We ran r2SCAN on rhombohedral Li4CoFe3O8 in #166 and found that its theoretical energy gap is 1.05 eV.
We ran r2SCAN+rVV10 on cubic SrSiN2 in #227 and found that its theoretical energy gap is 0.91 eV. In experiments on SrSiN2 (P21/c), the optical gap is 4.2 eV (roughly, at an unstated temperature).
We ran r2SCANh on M'-type LuTaO4 and found that its theoretical energy gap is 5.56 eV.
We ran HSE06 on tetragonal KAuTe2 in #127 and found that its theoretical energy gap is 1.28 eV.